{"formula": "orthorhombic NbIrSi", "sg": "No. 62", "xc": "PET-OMat-S (machine-learned potential)", "ΔE_f [eV per atom]": -0.85}
{"formula": "Heusler TiFe2Al", "xc": "r²SCAN", "ΔE_f [eV per atom]": -0.28}
{"formula": "tetragonal CrRu3Zn2", "sg": "No. 123", "xc": "SCAN+rVV10", "computed bandgap energy [eV]": 0.00}
{"formula": "monoclinic TaTiMn4B2", "sg": "No. 12", "case": "superlattice with a 2 + 2 repeat", "xc": "MACE-MPA-0 (machine-learned potential)", "ΔE_f [eV per atom]": -0.50}
{"formula": "rhombohedral ZrMnZn3Hg", "sg": "No. 160", "xc": "SevenNet-l3i5 (machine-learned potential)", "Hill-averaged shear modulus G_H [GPa]": 31.33, "E_VRH [GPa]": 83.97, "C11 [GPa]": 143.8, "C12 [GPa]": 78.62, "C13 [GPa]": 63.42, "C33 [GPa]": 105.8}
{"formula": "orthorhombic Ir2Rh4Al3Ga3", "sg": "No. 47", "case": "superlattice with a 1 + 1 repeat", "xc": "DFT-LDA", "remark": "doubtful: it includes the strain energy of another functional's geometry", "ΔE_f [eV per atom]": -0.83}
{"formula": "orthorhombic Co2C", "sg": "No. 58", "xc": "r²SCAN", "remark": "doubtful: it includes the strain energy of another functional's geometry", "ΔE_f [eV per atom]": 0.21, "expt.": "formation enthalpy = 0.0578 eV/atom (orthorhombic, 298 K)"}
{"formula": "rhombohedral NbSeS", "sg": "No. 160", "case": "superlattice with a 1 + 1 repeat", "xc": "rev-vdW-DF2", "DOS near E_F (about ±0.4 eV) [states/eV per atom]": 0.727, "Hill-averaged shear modulus G_H [GPa]": 27.59, "E_VRH [GPa]": 69.80, "C11 [GPa]": 160.3, "C12 [GPa]": 53.77, "C13 [GPa]": 10.20}
{"formula": "triclinic InAl2GaAsPSb2", "sg": "No. 1", "case": "superlattice with a 1 + 1 repeat", "xc": "HSE", "ΔE_f [eV per atom]": -0.37}
{"formula": "monoclinic K2AlInSb2", "sg": "No. 11", "case": "superlattice with a 4 + 4 repeat", "xc": "r²SCAN", "volume per atom [Å³ per atom]": 34.8}
{"formula": "CdPbAsP", "sg": "P-4", "case": "2 + 2 superlattice", "xc": "GGA-PBEsol", "volume per atom [Å³ per atom]": 28.0}
{"formula": "trigonal Hg3ZnSeSTe2", "sg": "No. 156", "case": "superlattice with a 1 + 1 repeat", "xc": "Stillinger-Weber (force field)", "volume per atom [Å³ per atom]": 28.6}
{"formula": "orthorhombic HfZrTi2Ir2", "sg": "No. 51", "case": "superlattice with a 2 + 2 repeat", "xc": "PET-OMat-S (machine-learned potential)", "bulk elastic modulus [GPa]": 172}
{"formula": "hcp Lu", "xc": "HSE", "volume per atom [Å³ per atom]": 30.6, "expt.": "volume = 29.50 Å³/atom (diffraction)"}
{"formula": "Pt2Co", "sg": "I4/mmm", "xc": "GGA-PBEsol", "magnetization M [μB/atom]": 0.87}
{"formula": "tetragonal TaAgCu2", "sg": "No. 139", "xc": "EAM (force field)", "Hill-averaged shear modulus G_H [GPa]": 32.13, "E_VRH [GPa]": 88.52, "highest Γ-point phonon frequency of the simulation cell [1/cm]": 218.1, "Poisson's ratio (Hill)": 0.378, "longitudinal acoustic velocity (polycrystalline average) [km s⁻¹]": 3.717, "transverse elastic wave velocity in the polycrystal [km s⁻¹]": 1.649}
{"formula": "rhombohedral K2FeRuO6", "sg": "No. 166", "case": "superlattice with a 2 + 2 repeat", "xc": "GGA-PBEsol", "magnetization M [μB/atom]": 0.36}
{"formula": "tetragonal ordered Cd0.5Hg0.5Se", "sg": "No. 115", "case": "superlattice with a 3 + 3 repeat", "xc": "Stillinger-Weber (force field)", "Hill-averaged shear modulus G_H [GPa]": 24.44, "E_VRH [GPa]": 63.48, "Poisson's ratio (Hill)": 0.299, "longitudinal acoustic velocity (polycrystalline average) [km s⁻¹]": 3.487, "transverse elastic wave velocity in the polycrystal [km s⁻¹]": 1.868, "elastic Debye temperature θ_D [K]": 204.8}
{"formula": "MgNbFeCo", "sg": "P4/nmm", "case": "1 + 1 superlattice", "xc": "HSE03", "computed bandgap energy [eV]": 0.00}
{"formula": "HfCr2", "sg": "Fd-3m", "xc": "MS-B86bl", "DOS near E_F (about ±0.4 eV) [states/eV per atom]": 0.713}
{"formula": "B19 WIr", "sg": "Pmma", "xc": "r²SCAN", "ΔE_f [eV per atom]": -0.30}
{"formula": "tetragonal SrMg2InO", "sg": "No. 123", "xc": "MACE-MPA-0 (machine-learned potential)", "ΔE_f [eV per atom]": -1.05}
{"formula": "orthorhombic Fe2CoNi", "sg": "No. 47", "xc": "DFT-LDA", "remark": "doubtful", "volume per atom [Å³ per atom]": 10.1}
{"formula": "tetragonal TiO2", "sg": "No. 141", "xc": "HSE", "volume per atom [Å³ per atom]": 24.0, "expt.": "TiO2 (P42/mnm): volume = 10.39 Å³/atom (300 K, diffraction)"}
{"formula": "BaEuZn4Si3Ge", "sg": "Amm2", "case": "1 + 1 superlattice", "xc": "GGA-PBEsol", "magnetization M [μB/atom]": 0.69}
{"formula": "monoclinic MgCoPtSi2", "sg": "No. 12", "case": "superlattice with a 1 + 1 repeat", "xc": "r²SCAN", "mean Pt–neighbor distance (4 nearest neighbors) [Å]": 2.419, "mean Co–neighbor distance (4 nearest neighbors) [Å]": 2.292}
{"formula": "Ti6NiPt", "sg": "Pm-3", "case": "1 + 1 superlattice", "xc": "EAM (force field)", "elastic Debye temperature θ_D [K]": 277.5}
{"formula": "tetragonal CaCl2", "sg": "No. 136", "xc": "GGA-PBEsol", "ρ_calc [g/cc]": 2.211, "average distance from each atom to its closest neighbor [Å]": 2.720, "a-axis lattice constant [Å]": 6.347, "unit-cell parameter c [Å]": 4.139, "mean Cl–neighbor distance (3 nearest neighbors) [Å]": 2.721, "expt.": "CaCl2 (C35, Pnnm): density = 2.152 g/cm³"}
{"formula": "ZrTiAl6", "sg": "I4mm", "case": "1 + 1 superlattice", "xc": "r²SCAN", "ρ_calc [g/cc]": 3.816, "average distance from each atom to its closest neighbor [Å]": 2.778, "a-axis lattice constant [Å]": 3.940, "unit-cell parameter c [Å]": 16.87, "mean Zr–neighbor distance (12 nearest neighbors) [Å]": 2.886, "mean Ti–neighbor distance (12 nearest neighbors) [Å]": 2.823}
{"formula": "Mg2Ga2S5", "case": "2D slab, two monolayers in the same orientation, sulfur above gallium", "xc": "HSE06+D3", "a-axis lattice constant [Å]": 3.686, "average distance from each atom to its closest neighbor [Å]": 2.337, "height difference Δz between the highest and lowest atoms [Å]": 27.33, "spacing d between monolayer centers in the bilayer [Å]": 15.32}
{"formula": "trigonal PdPt2NiSiGe", "sg": "No. 156", "case": "superlattice with a 2 + 2 repeat", "xc": "r²SCAN", "ΔE_f [eV per atom]": -0.48}
{"formula": "Co2Zn2SnGe", "sg": "Cm", "case": "2 + 2 superlattice", "xc": "GGA-PBEsol", "DOS near E_F (about ±0.4 eV) [states/eV per atom]": 0.600}